Simulation summary

crystal  symmetry  case  method  remark  result  experiment
ordered CsPbI<sub>0.75</sub>Cl<sub>2.25</sub>  Pm, no. 6  +3% (100) biaxial strain  GGA-PBEsol  -  direction-averaged hole mass m<sub>h</sub> (harmonic mean) 1.766 m_0; strain energy 3.572 meV atom⁻¹; average in-plane stress (tensile positive) 0.544 GPa  -
Bi<sub>2</sub>Ba<sub>2</sub>O<sub>7</sub>  Imma, no. 74  -  MACE-MPA-0 (machine-learned potential)  without LO-TO splitting  ω<sub>max</sub>(Γ) 596 cm-1  -
CuCo<sub>3</sub>Cr<sub>2</sub>  P4/mmm, no. 123  -  PET-OMat-S (machine-learned potential)  -  mean atomic volume 10.9 Å³ per atom  -
ordered Mg<sub>0.5</sub>Zn<sub>0.5</sub>S<sub>0.75</sub>Te<sub>0.25</sub>  R3m, no. 160  -  revM11  -  computed band gap 6.54 eV  -
FeY<sub>8</sub>  P-62m, no. 189  -  PBEsol+SOC  -  electronic density of states near the Fermi level (within about 0.2 eV) 1.375 states/eV per atom; largest single-site spin moment (m<sub>max</sub>) 1.180 Bohr magnetons; maximum absolute site-resolved orbital moment m<sub>orb</sub> 0.063 Bohr magnetons  -
AlMnLa<sub>3</sub>S<sub>7</sub>  P6<sub>3</sub>, no. 173  in the ferromagnetic phase  LDA+U  -  net magnetization 0.42 μ_B/atom  -
LaBaBS<sub>4</sub>  C2/m, no. 12  -  vdW-DF-C09  -  computed smallest valence-to-conduction band gap at the same k-point 1.973 eV  -
Nd3GeN  Pm-3m  -  PET-OMat-S (machine-learned potential)  -  v<sub>L</sub> (polycrystal) 4.414 km s⁻¹; v<sub>t</sub> (polycrystal) 2.512 km s⁻¹; Debye temperature Θ<sub>D</sub> from the average sound velocity 288.1 K  -
InScZnO4  R3m  -1% biaxial strain in the (0001) plane  r2SCAN meta-GGA  -  lattice parameter a 3.378 Å; lattice parameter c 26.67 Å; calculated density 5.467 g/cm³; mean NN distance 2.027 Å; shortest Zn–neighbor distance in the first coordination shell 1.971 Å; distance from zinc to the furthest atom in its first coordination sphere 2.029 Å  -
Bi<sub>2</sub>Si<sub>3</sub>O<sub>9</sub>  P6<sub>3</sub>/m, no. 176  2 GPa  evGW0@PBEsol  -  computed band gap 5.59 eV  -
CoNiFeCu  Pmm2  +1.5% biaxial strain in the (001) plane  r2SCAN meta-GGA  -  electronic density of states near the Fermi level (within about 0.2 eV) 0.711 states/eV per atom; spin polarisation in the vicinity of the Fermi level -57.69 %; largest single-site spin moment (m<sub>max</sub>) 2.920 Bohr magnetons  -
BiAsTe<sub>3</sub>  R3m, no. 160  -  r2SCAN+D3(BJ)  -  ΔE<sub>f</sub> -0.10 eV per atom  -
RhMoNb<sub>6</sub>  Pmmm, no. 47  -  GGA-PBEsol  -  mean atomic volume 16.7 Å³ per atom  -
Mg<sub>6</sub>Cr  Fm-3m, no. 225  -  AM05  not the ground state; doubtful: it includes the strain energy of another functional's geometry  ΔE<sub>f</sub> 0.33 eV per atom  -
TiMo2TaO8  P-6m2  -  rev-vdW-DF2  -  electronic density of states near the Fermi level (within about 0.4 eV) 0.270 states/eV per atom; spin polarisation in the vicinity of the Fermi level -12.68 %; largest single-site spin moment (m<sub>max</sub>) 0.335 Bohr magnetons  -
CuPtPS<sub>2</sub>  Cmc2<sub>1</sub>, no. 36  -  GGA-PBEsol  -  mean atomic volume 16.2 Å³ per atom  -
Sc5Bi4S  I4/mmm  -  HSEsol  -  computed band gap 0.00 eV  -
GaMnMoC  P-3m1, no. 164  -  r2SCAN+SOC  -  electronic density of states near the Fermi level (within about 0.2 eV) 0.366 states/eV per atom; largest single-site spin moment (m<sub>max</sub>) 2.608 Bohr magnetons; maximum absolute site-resolved orbital moment m<sub>orb</sub> 0.014 Bohr magnetons  -
ordered Hg<sub>0.375</sub>Zn<sub>0.625</sub>S<sub>0.75</sub>Te<sub>0.25</sub>  P3m1, no. 156  -  HSE06 hybrid DFT  -  computed band gap 0.61 eV  -
Ir<sub>3</sub>Mo  I4/mmm, no. 139  -  SevenNet-0 (machine-learned potential)  -  lowest ω<sub>opt</sub>(Γ) (< 0 if imaginary) 79.09 cm-1  -
RuAuP  F-43m  -  SCAN  -  electronic density of states near the Fermi level (within about 0.2 eV) 0.534 states/eV per atom; average electron speed at the Fermi level 4.582 10⁵ m/s  -
Sb<sub>3</sub>P<sub>5</sub>O<sub>14</sub>  P-1, no. 2  -  GW (G0W0 from PBEsol)  -  computed smallest valence-to-conduction band gap at the same k-point 4.831 eV  -
CoCuP<sub>2</sub>O<sub>7</sub>  C2, no. 5  16 GPa  SevenNet-0 (machine-learned potential)  -  mean atomic volume 9.7 Å³ per atom  CoCuP2O7 (P1) at ambient pressure: volume 10.79 Å³/atom (293 K, diffraction)
YAgRb<sub>2</sub>F<sub>6</sub>  Fm-3m, no. 225  using the Rb<sub>2</sub>KYF<sub>6</sub> cell parameters  HSE06 hybrid DFT  -  computed band gap 4.97 eV  -